DFT results

## anti-CdI2-type dititanium monoxide
DFT (PBE) results
volume: 12.3 Å³ per atom

## EuAl₂Si₂ [P-3m1, no. 164]
DFT (PBE) results
volume: 21.3 Å³ per atom
lab value: volume 21.98 Å³/atom (293 K, diffraction)

## Al13Os4 [C2/m], -0.75% uniaxial strain along [100]
DFT (PBE) results
volume: 15.5 Å³ per atom

## ordered Ge₁.₅Si₁.₅N₄ [P-6, no. 174], +2.4% biaxial strain in the (0001) plane
PET-OMAD-S (machine-learned potential) results
volume: 11.8 Å³ per atom

## bismuth iron oxide [R3c, no. 161], +2% biaxial strain in the (10-10) plane
DFT (LDA) results
volume: 11.1 Å³ per atom
lab value: unstrained BiFeO3 (R3c): volume 12.40 Å³/atom (10 K, diffraction)

## ScIn₂GaN₄ [Cm, no. 8], at 5 GPa
revTPSS results
volume: 14.0 Å³ per atom

## ordered Sn₀.₁₂₅Ge₀.₈₇₅ [Amm2, no. 38]
PET-MAD-S 1.6 (machine-learned potential) results
volume: 25.9 Å³ per atom

## Ga₄PN₃ [P-43m, no. 215]
DFT (LDA) results
volume: 13.0 Å³ per atom

## titanium orthosilicate [P2, no. 3], +2% biaxial strain in the (010) plane
MACE-MPA-0 (machine-learned potential) results
volume: 16.7 Å³ per atom

## ZrMo2O8 [C2/c], +1% uniaxial strain along [100]
DFT (PBE) results
volume: 13.5 Å³ per atom
lab value: unstrained ZrMo2O8 (C2/c): volume 13.00 Å³/atom (diffraction)

## TiReGe [P-62m]
SevenNet-0 (machine-learned potential) results
volume: 15.0 Å³ per atom

## FeCoPtNi [Pmmm, no. 47]
DFT (PBEsol) results
volume: 11.9 Å³ per atom

## Cr2Mn2C [P4/mmm]
PET-OMat-S (machine-learned potential) results
volume: 10.6 Å³ per atom

## TiPtSe₄ [P-3m1, no. 164], -1% biaxial strain in the (0001) plane
GFN1-xTB (tight binding) results
remark: doubtful: it relaxed to a cell whose proportions differ from the given one's by over 8%
volume: 18.7 Å³ per atom

## ordered CGe₂.₅Si₂.₅ [P3m1, no. 156]
PET-OMat-S (machine-learned potential) results
volume: 18.4 Å³ per atom

## Mo₃Co₃Ge₂Si [P-6, no. 174]
MACE-MPA-0 (machine-learned potential) results
volume: 13.0 Å³ per atom

## Mg2Ge3O8 [P63mc]
rigid-ion Morse (force field) results
volume: 10.4 Å³ per atom

## Sr₂SBr₂ [Ibam, no. 72]
DFT (LDA) results
remark: doubtful: it relaxed to a cell whose proportions differ from the given one's by over 8%
volume: 31.0 Å³ per atom

## TlBr [Cmcm]
PET-OMAD-S (machine-learned potential) results
volume: 32.1 Å³ per atom
lab value: TlBr (Pm-3m): volume 31.52 Å³/atom (diffraction)

## ordered Hf₀.₅Zr₀.₅O₂ [Cmmm, no. 65], +3% biaxial strain in the (001) plane
PET-OMat-S (machine-learned potential) results
volume: 13.5 Å³ per atom

## ordered GaP₀.₅As₀.₅ [R3m, no. 160]
PET-OMat-S (machine-learned potential) results
volume: 22.3 Å³ per atom

## ordered NiGe₀.₂₅Si₀.₇₅ [P2₁, no. 4]
DFT (r2SCAN) results
volume: 11.5 Å³ per atom

## RbNaHI [P4mm, no. 99], +2% uniaxial strain along [001]
DFT (PBE) results
volume: 35.6 Å³ per atom

## cubic dirubidium selenide
PET-MAD-S 1.6 (machine-learned potential) results
volume: 43.2 Å³ per atom
lab value: volume 42.97 Å³/atom (diffraction)

## berlinite aluminium orthophosphate [P3₁21, no. 152]
SevenNet-l3i5 (machine-learned potential) results
volume: 13.8 Å³ per atom
lab value: volume 12.88 Å³/atom (298 K, diffraction)

## CdHg₃S₂Te₂ [Cmm2, no. 35]
DFT (PBEsol) results
volume: 29.7 Å³ per atom

## K₅AuPBi [P6₃mc, no. 186]
DFT (LDA) results
volume: 33.8 Å³ per atom

## BST 50/50 [Cm, no. 8]
DFT (PBEsol) results
volume: 12.3 Å³ per atom

## LiCuClBr [R3m, no. 160]
DFT (PBE) results
volume: 22.4 Å³ per atom

## ScZnInO₄ [R3m, no. 160], +2.25% biaxial strain in the (11-20) plane
MACE-MPA-0 (machine-learned potential) results
volume: 13.4 Å³ per atom

## M'-type lutetium orthotantalate
DFT (PBEsol) results
volume: 11.8 Å³ per atom
lab value: volume 11.92 Å³/atom (diffraction)

## Cs₂InAlH₆ [Fm-3m, no. 225]
revPBE results
volume: 18.4 Å³ per atom